Calculations on the (010) NbVO5 surface [P21/m] (film 5.5 angstroms in thickness) with HISS yield a CBM depth below vacuum of 4.39 eV. With GGA-PBEsol, we obtain for InAlSe2 [R3m] an a of 3.713 Å, a lattice constant c of 22.68 Å, a theoretical density of 5.513 g/cc, an average nearest-neighbour interatomic distance of 2.721 Å and a closest atom–atom distance of 2.561 Å. Calculations on Sr5V4O15 [P-3m1] with GGA-PBEsol yield an atomic volume of 11.6 A^3/atom. With r²SCAN+SOC, we obtain for an As atom occupying a S lattice site (As_S) (next to 2 Sn and 1 Ta) in TaSn3S4Se4 [P2/m] (substitution level 1/8) a DOS near E_F (about ±0.4 eV) of 0.135 states/eV per atom. Calculations on NaNb3O8 [Pmmn] with r²SCAN yield an a of 3.781 Å, a cell parameter along the b axis of 8.802 Å and a lattice constant c of 10.25 Å. When NaNb3O8 (Pmmn) is measured, a = 3.784, b = 8.771, c = 10.16 Å (diffraction, on the paper's own axes). Calculations on Ti3Mn8Ga [P3m1] with GGA-PBEsol yield a DOS near E_F (about ±0.4 eV) of 1.121 states/eV per atom. With r²SCAN+SOC, we obtain for the (110) MoIr surface [P4/mmm] (film 9.7 angstroms in thickness) a work function Φ of 4.64 eV. With MACE-MPA-0 (machine-learned potential), we obtain for LaFeCoB2 [I-4m2] a ΔE_f of -0.46 eV/atom. With r²SCAN, we obtain for the (010) V2FePt3 surface [Cmmm] (film 17.0 angstroms in thickness) (remark: not the ground state; doubtful) an average nearest-neighbour interatomic distance of 2.689 Å, a vertical distance between the film's topmost and bottommost nuclei of 15.61 Å and a closest atom–atom distance of 2.666 Å. Calculations on a S atom occupying a C lattice site (S_C) in Ge2SiC [R3m] (dopant: S, 25%) with r²SCAN yield an a of 3.761 Å, a lattice constant c of 17.50 Å, an avg. dopant–NN distance of 2.157 Å and a ΔV/V (per-atom volumes) of 8.813 %. Calculations on neutral interstitial O (O_i) in Sr2Bi3 [Pnna] (40-site supercell) with r²SCAN yield a DOS near E_F (about ±0.4 eV) of 0.305 states/eV per atom. With GGA-PBEsol, we obtain for the (100) surface of MgCu2SiS4 [I-42m] (10.8 Å film) a specific surface energy of 1.03 J m-2. Calculations on a neutral Cu interstitial in Ag5Hg4P8Cl5 [C2/m] (44-atom cell, from the pure elements) with GGA-PBEsol yield a formation energy of 0.63 eV. With vdW-DF2, we obtain for LaAuO [R-3m] a reciprocal of the direction-averaged inverse hole effective mass of 1.051 m0. With PET-MAD-S 1.6 (machine-learned potential), we obtain for In2Ga2BNP4 [Cm] an atomic volume of 18.2 A^3/atom. Calculations on the (10-10) surface of La3CoAl3Si2 [P-62m] (18.4 Å film) with r²SCAN yield a work function Φ of 2.64 eV. Calculations on a neutral Rh-on-Mg antisite (Rh_Mg) in MgRh2PdB [P4/mmm] (30-site supercell) with HSE yield a DOS near E_F (about ±0.4 eV) of 0.483 states/eV per atom. With GGA-PBEsol, we obtain for neutral interstitial H (H_i) in Mg6Y2Zr [P6/mmm] (27-site supercell) a maximum change in position of a host atom of 0.081 Å. Calculations on the (110) ScZr4Cu surface [P4/mmm] (film 4.5 angstroms in thickness) with HSE yield a DOS near E_F (about ±0.2 eV) of 1.109 states/eV per atom. With GGA-PBEsol, we obtain for the (110) surface of Pt4Pd4Zn [I4/mmm] (5.8 Å film) a specific surface energy of 1.98 J m-2. With MS0, we obtain for a neutral Al vacancy (V_Al) (next to 4 Al, 6 Co and 4 Cu) in Co3CuAl2 [P4mm] (24-site supercell) (remark: doubtful) a net μ_spin per cell of 16.88 Bohr magnetons. Calculations on a N atom occupying a B lattice site (N_B) in YB6 [Pm-3m] (substitution level 1/48) with GGA-PBEsol (remark: doubtful) yield a ΔE_sub of 1.92 eV. With r²SCAN, we obtain for an As atom occupying a S lattice site (As_S) in Ga2S2Te [I41md] (substitution level 1/12) (remark: doubtful) a net μ_spin per cell of 0.333 Bohr magnetons and a maximum site-projected spin moment of 0.075 Bohr magnetons. Calculations on TlIn2WO3F3 [R3] with PET-OMat-S (machine-learned potential) yield a C11 of 34.72 GPa, a C12 of 32.10 GPa, a C13 of 20.92 GPa, a C33 of 22.67 GPa, a C44 of 6.67 GPa and a maximum zone-centre phonon frequency ω_max of the modelled cell of 826.1 cm⁻¹.